* tetragonal PtNi2 intermetallic in I4/mmm, (110) face, 9.3 Å thick film: DFT-PBEsol magnetic moment per atom 0.56 μB per atom
* trigonal YGa2N3 (yttrium gallium nitride) in P3m1, Mn-on-Ga substitution (MnGa) (site 2 of 2), substituted fraction x = 1/8: DFT (r2SCAN) net spin magnetic moment per cell 4 Bohr magnetons, max. atomic spin moment m_s 3.276 Bohr magnetons
* tetragonal Bi2OS2 in P4/nmm, sheet, 2L: r2SCAN+rVV10 ionization potential (IP) 5.12 eV
* tetragonal PdGa5 intermetallic in I4/mcm, neutral vacancy on the Ga sublattice (VGa) (10-fold site), 48-site supercell: DFT (r2SCAN) average outward displacement of the defect's nearest neighbors -0.127 Å, greatest distance moved by any host atom 0.176 Å
* tetragonal Mn2Fe4CoNi intermetallic in P4mm: LAK (remark: doubtful: it includes the strain energy of another functional's geometry) excess enthalpy over a mechanical mixture of P4mm MnFe2Co and P4mm MnFe2Ni -11.72 meV/atom
* trigonal Ti3MoAl2N2 (titanium molybdenum aluminum nitride) in P3m1, O-on-N substitution (ON) (next to 6 Ti), substituted fraction x = 1/8: DFT-PBE substitution energy -1.22 eV
* orthorhombic Rb2Se3 (rubidium selenide) in Cmc21, (110) face, 18.7 Å thick film: PET-OMAD-S (machine-learned potential) E_surf 0.17 J/m²
* orthorhombic ordered Zr0.25Ti0.75O2 in Cmmm: DFT-PBEsol computed width of the largest electronic gap close to E_F 1.936 eV, computed E_LUMO − E_HOMO 1.936 eV
* rhombohedral GeSb2Se2Te2 in R3m, sheet, 2L: DFT (LDA) (remark: doubtful) work function φ 4.28 eV
* Ta2Nb2SSe7 in Cm, sheet, 1 layer: PBE+D3(BJ) ΔH_f -0.73 eV/atom
* (11-20)-oriented trigonal N2SiZn surface in P3m1, 4.6 Å thick film: GLLB-SC computed bandgap energy 2.80 eV
* CaAu2Cd intermetallic, (110) film, thickness: approx. 7 Å: DFT-PBEsol work function φ 3.62 eV
* trigonal TaWC (tantalum tungsten carbide) in P3m1, (11-20) face, 7.7 Å thick film: DFT (LDA) density of states N(E) averaged over approximately E_F ± 0.2 eV 0.753 states/eV per atom
* rhombohedral MgCuO3 (magnesium copper oxide) in R-3, neutral vacancy on the O sublattice (VO), 40-atom simulation cell, with respect to the elemental phases: DFT-PBE (remark: doubtful) defect formation energy 0.16 eV
* (100)-oriented orthorhombic ordered Ga0.6Al0.4As surface in Imm2, 8.1 Å thick film: PET-OMAD-S+D3(BJ) (machine-learned potential) E_surf 0.97 J/m²
* (110)-oriented rock-salt SrTe surface, 11.9 Å thick film: WC ionization potential (IP) 3.70 eV
* HfZrN2I2 in R3m, sheet, 3 layers: DFT (LDA) computed bandgap energy 0.45 eV
* CoCuSn2 in P-3m1, (10-10) surface, 10.3 Å film: RPBE density of states N(E) averaged over approximately E_F ± 0.2 eV 0.744 states/eV per atom
* orthorhombic CaF7HSr3 in Amm2, neutral vacancy on the F sublattice (VF) (site 4 of 5), 24-atom simulation cell, with respect to the elemental phases: SevenNet-l3i5 (machine-learned potential) defect formation energy 6.09 eV
* (11-20)-oriented trigonal CGe3 surface in P3m1, 5.4 Å thick film: DFT-PBEsol work function φ 4.58 eV
* tetragonal TiVZn6 intermetallic in P4/mmm: PET-MAD-S 1.6 (machine-learned potential) V/N 14.0 Å^3/atom
* tetragonal SrCo2As2 (strontium cobalt arsenide) in I4/mmm: DFT-PBE V/N 18.4 Å^3/atom
* Ge5SiAsP5, S substituting for P (site 2 of 5) in a sheet, 20% S: DFT-PBE cell length a 3.640 Å, lattice parameter b 22.92 Å, height difference Δz between the highest and lowest atoms 4.836 Å, mean dopant-site bond length (CN = 3) 2.511 Å, per-atom area change ΔA/A_0 6.261 %
* wurtzite MgO in P63mc, (11-20) surface, 9.9 Å film: DFT-PBE ionization potential (IP) 5.67 eV [measured: MgO (Fm-3m): ionisation energy = 9.1 eV (UPS)]
* CrGeTe3, Al-on-Cr substitution (AlCr) in a sheet, doped with 16.7% aluminum: DFT-PBE ionization potential (IP) 4.95 eV
* monoclinic Pd5Cu2 intermetallic in C2/m, (100) face, 5.5 Å thick film: MEAM (force field) E_surf 1.34 J/m²
* Br2CdCl4Ge, sheet: DFT-PBE electron affinity (EA) 5.05 eV
* Pb3GeSn2 in P3m1, (11-20) surface, 9.5 Å film: DFT-PBE work function φ 4.11 eV
* Ba2MnO3 in C2/c, (001) surface, 19.0 Å film: HSE03 (remark: not the ground state) ionization potential (IP) 3.02 eV
* orthorhombic NiSi (nickel silicide) in Pmmn, (001) face, 14.0 Å thick film: DFT (r2SCAN) work function φ 4.60 eV [measured: NiSi (Pnma): work function = 4.82 eV]
* Sn3PbSe4 (tin lead selenide), sheet: DFT-PBE (remark: doubtful: it includes the strain energy of another functional's geometry) E_mix (reference: SnSe and PbSe sheets of the same type) 1.612 meV/atom
* TiO2 in P3121, (10-11) surface, 3.9 Å film: DFT-PBEsol computed smallest direct gap 2.674 eV [measured: bulk TiO2 (anatase, I41/amd): smallest direct gap = 3.98 eV (experiment quoted from earlier work)]